Within DD-RSH-CAM, ScCuOS (space group R3̄m, No. 166) is found to have a computed band gap of 2.90 eV.
intermetallic TaRuCo (space group P6₃/mmc, No. 194) (P = 6 GPa) was studied in r2SCAN meta-GGA, where its change in volume equals -2.039 %.
HgS (space group P42/mnm) was studied in DFT (PBEsol), where its highest zone-centre vibration of the computed cell equals 294.9 cm⁻¹.
lanthanum cobalt zinc germanide (La₂Co₄ZnGe₃) (space group P4̄m2, No. 115) was studied in optB88-vdW (remark: doubtful: it includes the strain energy of another functional's geometry), where its formation energy equals -0.48 eV/atom.
Pb3S2Se (space group C2/c) was studied in HISS+SOC (remark: doubtful), where its hole mass (harmonic mean over directions) equals 0.082 m_e.
Within HSE06 hybrid DFT, cesium palladium hydride (Cs₂PdH₄) (space group I4/mmm, No. 139) is found to have a density of 3.543 g/cm³, a mean distance to the nearest neighbour of 2.087 Å, a lattice constant a of 6.424 Å, a lattice constant c of 8.546 Å and a mean distance from the Cs site to its 8 nearest neighbours of 3.180 Å.
Cu₂NiSiO₄ (space group P2/m, No. 10) was studied in r²SCAN+SOC, where its largest spin moment on one atom equals 1.616 μB and its largest orbital moment on one atom, in size equals 0.078 μB.
strontium yttrium silicide (SrYSi₄) (space group I4̄m2, No. 119) (at the lattice parameters of SrYAl₄) was studied in PET-OMat-S (machine-learned potential), where its lowest optical phonon at the zone centre (negative if imaginary) equals 58.91 cm⁻¹.
Within HSE06 hybrid DFT, scandium gallium zinc oxide (ScGaZnO₄) (space group R3m, No. 160) (under biaxial strain of +1.5% in the (0001) plane, other dimensions fixed) is found to have a computed band gap of 4.12 eV.
Within MACE-MPA-0 (machine-learned potential), yttrium indium oxide (Y₄In₂O) (space group I4/mmm, No. 139) is found to have a formation energy of -1.16 eV/atom.
Within HSE06 hybrid DFT, yttrium rhodium nickel boride (YRh₂NiB) (space group P4/mmm, No. 123) (-1% strain applied along the [100] axis) is found to have a computed band gap of 0.00 eV.
Within HSE06 hybrid DFT, potassium lanthanum oxide (KLaO₂) (space group R3m, No. 160) is found to have a computed band gap of 5.26 eV.
intermetallic Fe₅Al₂ (space group R3̄m, No. 166) was studied in DFT-LDA, where its magnetic moment equals 1.35 μB/atom.
Within r2SCAN meta-GGA, Si₂CGe (space group R3m, No. 160) is found to have a formation energy of 0.31 eV/atom.
Y2Si2O7 (space group P21/m) was studied in r2SCAN meta-GGA, where its mean distance from Si to its 4 nearest neighbours equals 1.627 Å.
Within DFT (PBEsol), Ti2MoB2 (space group P4/mbm) is found to have a formation energy of -0.73 eV/atom.
Within r²SCAN+D3(BJ), Na3TeF (space group Pm-3m) (-0.8% biaxial strain in the (001) plane) is found to have an energy relative to the unstrained cell of 0.765 meV/atom and a mean in-plane stress, positive in tension of -0.685 GPa.
Within SevenNet-0 (machine-learned potential), Sr₆SnPbNF (space group F4̄3m, No. 216) is found to have a formation energy of -1.13 eV/atom.
In₃SbSe₂ (space group Immm, No. 71) (P = 0.5 GPa) was studied in r²SCAN+rVV10, where its computed band gap equals 0.00 eV.
sodium strontium aluminum hydride (NaSrAlH₆) (space group F4̄3m, No. 216) was studied in r²SCAN+D4, where its formation energy equals -0.41 eV/atom.
Within MACE-MPA-0 (machine-learned potential), manganese hafnium oxide (MnHfO₃) (space group R3̄, No. 148) (at the lattice parameters of MnPtO₃) is found to have a lowest optical phonon at the zone centre (negative if imaginary) of 118.3 cm⁻¹.
intermetallic TiV₂Mo₉ (space group Immm, No. 71) was studied in DFT (PBEsol), where its density of states within about 0.4 eV of the Fermi level equals 0.599 states/eV per atom, its shear modulus (Hill average) equals 99.91 GPa, its Young's modulus (Hill average) equals 265.0 GPa, its highest zone-centre vibration of the computed cell equals 305.0 cm⁻¹, its energy of mixing from VMo3 and TiMo3 in the Fm-3m structure equals -3.513 meV/atom and its Poisson's ratio (Hill average) equals 0.326.
Zn2SnO4 (space group I-42m) was studied in r2SCAN meta-GGA, where its lowest optical phonon at the zone centre (negative if imaginary) equals 126.4 cm⁻¹, its mean electronic relative permittivity equals 3.946 and its long-wavelength refractive index (mean over directions) equals 1.986. When Zn2SnO4 (Fd-3m) is measured, the electronic permittivity is 4.13 (film, optical reflectance) and the refractive index is 2.
Within r2SCAN meta-GGA, Sr2ScNbO6 (space group Fm-3m) (on the lattice of Ba2ScNbO6) is found to have a computed band gap of 3.15 eV.